Calculated properties

At the DFT-LDA level, rock-salt ScN (Fm-3m) (-0.8% uniaxial strain along [110]) shows a V/N of 10.8 Å³ per atom. In the lab, unstrained ScN (Fm-3m) shows a volume of 10.94 Å³/atom (diffraction).
At the DFT (PBE) level, TlAlH4 (I-4m2) shows a V/N of 15.4 Å³ per atom.
According to PET-OMAD-S (machine-learned potential), Ge2C (No. 156) has a V/N of 14.9 Å³ per atom.
At the GFN1-xTB (tight binding) level, Ga4N3As (No. 156) (+3% uniaxial strain parallel to [1-100]) shows a V/N of 15.9 Å³ per atom.
According to GFN1-xTB (tight binding), AlB7N8 (No. 35) (-1% uniaxial strain parallel to [001]) has a V/N of 10.2 Å³ per atom.
According to PET-OMat-S (machine-learned potential), BaTiSi3O9 (No. 188) has a V/N of 13.8 Å³ per atom. When BaTiSi3O9 (P-6c2) is measured, the volume is 13.31 Å³/atom (diffraction).
At the PET-MAD-S 1.6 (machine-learned potential) level, ordered PbS0.5Se0.5 (No. 166) shows a V/N of 28.1 Å³ per atom.
According to PET-OMAD-S (machine-learned potential), Ca2HfZrS6 (No. 146) (pressurized to 4 GPa) has a V/N of 21.8 Å³ per atom.
According to SCAN, hexagonal CdSe (initial space group Cmc21) has a V/N of 28.7 Å³ per atom. In the lab, it shows a volume of 28.05 Å³/atom (diffraction).
According to DFT-LDA, Ba2ScNbO6 (P4/mmm) has a V/N of 13.6 Å³ per atom.
At the MACE-MPA-0 (machine-learned potential) level, MnRh (No. 221) (-1% (001) biaxial strain) shows a V/N of 14.0 Å³ per atom. In the lab, unstrained MnRh (Pm-3m) shows a volume of 14.20 Å³/atom (diffraction).
At the PET-OMat-S (machine-learned potential) level, Co3TlN (No. 221) shows a V/N of 11.8 Å³ per atom.
At the DFT (PBEsol) level, NaCl-type ScS shows a V/N of 17.0 Å³ per atom. Experimentally, it has a volume of 17.23 Å³/atom (diffraction).
At the MACE-MPA-0 (machine-learned potential) level, ordered GaP0.8Sb0.2 (No. 82) shows a V/N of 22.4 Å³ per atom.
At the AM05 level, MnB2 (No. 191) (+1.5% (0001) biaxial strain) shows a V/N of 7.5 Å³ per atom. In experiments on unstrained MnB2 (P6/mmm), the volume is 7.92 Å³/atom (diffraction).
According to DFT-LDA, TiScO3 (No. 161) has a V/N of 10.6 Å³ per atom.